First-principles data

HfTeF2 (R3m) was studied in PBEsol, where its mean atomic volume equals 15.8 Å³ per atom.
Al4 N5 Sc1 (I4̄m2) (-2.25% uniaxial strain along [100], other dimensions held) was studied in r²SCAN, where its computed direct gap Eg,dir equals 2.988 eV. Measurements on Al0.8Sc0.2N (alloy, P63mc) find a band gap of 5.0 eV (film, absorption edge from spectroscopic ellipsometry).
Within r²SCAN, Mg2PtCu (Fm-3m) is found to have a formation enthalpy of -0.53 eV/atom.
Within PET-MAD-S 1.6 (machine-learned potential), Na4BaSb2 (R-3m) (on the lattice of Na4BaAs2) (remark: without LO-TO splitting) is found to have an ω_max(Γ) of 253 cm^-1.